First-principles data

Task: estimate the PBEsol result for W2GeSi3 (I41md) (+2% uniaxial strain along [001], other dimensions held).
Answer: computed band-gap energy 0.00 eV

Task: estimate the r2SCAN result for Sr2PbSnO6 (#225).
Answer: heat of formation -2.15 eV/atom

Q: What does LDA give for sodium bismuth disulfide (NaBiS2) (#141) ([100] axis strained uniaxially by +2.4%)?
A: The computed band-gap energy is 0.56 eV.
Experiment gives NaBiS2 (alloy, Fm-3m) a band gap of 1.4 eV (nanostructure, optical absorption).

Q: What does PBEsol give for GaAl3N4 (#6) (+2% equibiaxial strain in (010))?
A: The longest N bond length in the first coordination shell is 1.984 angstrom and the strain along the (010) plane normal is -1.131 %.

Task: estimate the LDA result for wurtzite magnesium telluride (#186).
Answer: bulk modulus 39 GPa

Task: estimate the PBE result for BaPb3S2Se2 (#166) (remark: doubtful).
Answer: harmonic mean of the directional hole effective masses 0.350 m_0

Task: estimate the HSE06@PBE result for a 2D form of As4P3I3 (+1% equibiaxial in-plane strain) (remark: doubtful).
Answer: CBM depth below vacuum 5.06 eV

Task: estimate the HSE06@PBE result for alpha-lithium metaaluminate (+1% equibiaxial strain in (0001)).
Answer: computed minimum direct band gap 7.862 eV

Q: What does PBEsol give for AuMgPt4 (P-6)?
A: The mean density of states in a window of roughly ±0.2 eV centred on E_F is 0.681 states/eV per atom.

Task: estimate the rVV10 result for VFeP2S6 (#5) (+2% equibiaxial strain in (001)).
Answer: largest atomic spin magnetic moment 3.017 μB, E(ε) − E(0) 6.850 meV atom⁻¹ and average of the two in-plane principal stresses (tension taken as positive) 2.739 GPa

Task: estimate the LDA (VWN) result for CoNi3Si8 (#123).
Answer: mean density of states in a window of roughly ±0.4 eV centred on E_F 0.189 states/eV per atom

Q: What does PBEsol give for BiIn3O6 (R3) (+2% biaxial strain in the (11-20) plane)?
A: The E(ε) − E(0) is 5.830 meV atom⁻¹ and the average of the two in-plane principal stresses (tension taken as positive) is 3.576 GPa.

Task: estimate the PBE result for H2CdGeO4 (#6) (remark: doubtful: it includes the strain energy of another functional's geometry).
Answer: heat of formation -1.21 eV/atom

Task: estimate the r2SCAN+rVV10 result for W2Mo2Te5SSe2 (#8).
Answer: a-axis lattice constant 28.27 angstrom, length of lattice vector b 3.432 angstrom, unit-cell edge length c 5.937 angstrom, density 8.180 g/cm^3, avg. NN distance r_NN 2.581 angstrom and angle β between the conventional lattice vectors a and c 102.0 °

Q: What does r2SCAN give for CoAu3AgCd3 (#99)?
A: The net magnetization is 0.24 μ_B/atom.

Q: What does PBE give for Zn2SO4 (#13) (+1.5% equibiaxial strain in (001))?
A: The effective mass of electrons is 0.40 m_0.